DFT results

| Compound | Space group | Case | Method | Remark | Calculated band gap [eV] | measured |
|---|---|---|---|---|---|---|
| Sr2MnNiO6 | #123 | - | HSEsol | - | 0.00 | - |
| Ni3Fe | R-3m | +2% biaxial strain in the (0001) plane | GGA-PBE | - | 0.00 | - |
| Al2PAs | P3m1 | - | GW (G0W0 from LDA) | - | 2.21 | - |
| AlScO3 | #156 | at p = 4.5 GPa | HSE06 | - | 5.51 | - |
| rutile-type silica | - | - | RPBE | - | 5.11 | optical gap = 8.75 eV (single crystal, 290 K, optical absorption threshold) |
| tetragonal PbTiO3 | P4mm | +1.6% uniaxial strain along [001] | r²SCAN | doubtful: it relaxed to a cell whose proportions differ from the given one's by over 8% | 2.14 | - |
| HgH2 (mercury dihydride) | #136 | - | HSEsol | - | 1.85 | - |
| rutile-type magnesium fluoride | - | - | HSE06 | - | 9.09 | band gap = 12.4 eV (reflectance) |
| Ga2AlP3 | #156 | (0001)-plane biaxial strain: +2%, cell clamped out of plane | r²SCAN | - | 1.88 | - |
| Sb2Se2Te | #166 | uniaxial ε_[1-100] = -1.5%, ε⊥ = 0 | HSE06@PBE | - | 0.39 | - |
| cubic BiAlO3 | - | at the lattice parameters of BiFeO3 | TPSS | - | 1.52 | - |
| InGa2AlSe4 | P3m1 | +2% biaxial strain in the (0001) plane | PBE+D4 | - | 0.43 | - |
| AlB2-type HfB2 | P6/mmm | -1.6% uniaxial strain along [0001] | r²SCAN | - | 0.00 | unstrained HfB2 (P6/mmm): band gap = 0 eV (a metal, no gap) |
| Li8S3O | #221 | (001) in-plane biaxial strain of +2.25% | r²SCAN | - | 3.47 | - |
| HfZrO4 (HZO) | #119 | - | LAK | - | 4.69 | - |
| NaMgBO3 | C2/c | +0.5% uniaxial strain along [100] | HSE06@PBE | - | 5.34 | - |
| Cs2HgSe | #123 | P4/mmm configuration, 33% heteroatomic pairs | GGA-PBEsol | - | 0.00 | - |
| Pt2ZnCoO4 | P2/m | - | GGA-PBE | - | 0.00 | - |
| Heusler FeCo2In | - | - | revPBE | - | 0.00 | - |
| high-temperature lanthanum borate | - | +1% [001] uniaxial strain | HSE06 | - | 6.21 | - |
| WMo3S8 | #25 | (010) in-plane biaxial strain of +1.5% | r2SCAN+D3(BJ) | - | 0.72 | - |
| In3AlP4 | Pm | on the lattice of In3AlAs4 | HSE06@PBE | - | 1.20 | In3AlP4 (alloy, P63mc): band gap = 2.05 eV (nanostructure, 300 K, cathodoluminescence) |
| HfMo3N4 | Cmmm | - | GGA-PBEsol | - | 0.00 | - |
| WMoO6 | #25 | - | PBE0@PBE | - | 2.44 | - |
| Mg5S4Se | #160 | - | r2SCAN0 | - | 4.86 | - |
| Ba3ZrTi2O9 | #99 | - | PBE0 | - | 3.99 | - |
| HfZrC2O8 | #119 | at p = 1.5 GPa | PBE0@PBE | - | 7.27 | - |
| CdZn3STe3 | #6 | (001)-plane biaxial strain: +2%, cell clamped out of plane | HSE06@PBE | - | 1.42 | - |
| rutile-type calcium bromide | - | - | GW (G0W0 from LDA) | - | 6.70 | - |
| SnGeO2 | R-3m | - | r²SCAN | - | 0.00 | - |
| ScInO3 | #155 | (0001) in-plane biaxial strain of +1% | PBE0 | - | 5.06 | - |
| CsICl2 (cesium dichloroiodide) | #166 | - | GW (G0W0 from PBE) | - | 4.44 | - |